First-principles data

MoPt2 (Immm) was studied in PET-OMat-S (machine-learned potential) (remark: without LO-TO splitting), where its highest zone-center phonon frequency equals 176 cm⁻¹.

Sc3Br2ClI6 (Cm) was studied in vdW-DF3-opt2, where its mean electron effective mass equals 3.08 electron masses.

monoclinic SbSBr (C2/m, No. 12) (P = 8 GPa) was studied in HSE06+D3, where its volume equals 22.1 Å³ per atom. In the lab, SbSBr (Pnma) at ambient pressure shows a volume of 26.75 Å³/atom (diffraction).

Within GGA-PBEsol, tetragonal MnCo5P (P4/mmm, No. 123) is found to have a density of states within about 0.2 eV of the Fermi level of 1.039 states/eV per atom, a spin polarisation near the Fermi level of 27.56 %, a shear modulus (Hill average) of 146.6 GPa, a Young's modulus (Hill average) of 369.5 GPa, an elastic constant C11 of 417.1 GPa and an elastic constant C12 of 177.5 GPa.

TaPO5 (P4/nmm) was studied in r²SCAN, where its lattice constant a equals 6.453 Å, its lattice constant c equals 3.997 Å, its density equals 5.825 g/cm³, its mean distance to the nearest neighbour equals 1.609 Å, its shortest distance from O to its first shell of neighbours equals 1.527 Å and its longest distance from O to its first shell of neighbours equals 1.812 Å.

Within r²SCAN+D3(BJ), trigonal PtSSe (P-3m1, No. 164) is found to have a lowest optical phonon at the zone centre (negative if imaginary) of 32.19 cm⁻¹.

Within r²SCAN+rVV10, trigonal CaNi2AgZn2 (P-3m1, No. 164) is found to have a formation energy of -0.08 eV per atom.

trigonal KCu3Se2 (P-3m1, No. 164) (fixed RbCu3Se2 cell) was studied in DD-r²SCANH, where its calculated band gap equals 2.70 eV.

trigonal Ge5Si2C (P3m1, No. 156) was studied in mBEEF, where its density of states within about 0.2 eV of the Fermi level equals 0.056 states/eV per atom.

rhombohedral CaLaSe2 (R-3m, No. 166) was studied in SevenNet-l3i5 (machine-learned potential), where its shear modulus (Hill average) equals 26.45 GPa, its Young's modulus (Hill average) equals 68.37 GPa, its elastic constant C11 equals 86.50 GPa, its elastic constant C12 equals 31.89 GPa, its elastic constant C13 equals 44.88 GPa and its elastic constant C33 equals 78.55 GPa.

Within r²SCAN, Pb2HgSn3Se6 (C2/m) (remark: without LO-TO splitting) is found to have a highest zone-center phonon frequency of 187 cm⁻¹.

Within HSE, monoclinic WTi2C3 (Cm, No. 8) (fixed WMo2C3 cell) is found to have a calculated band gap of 0.00 eV.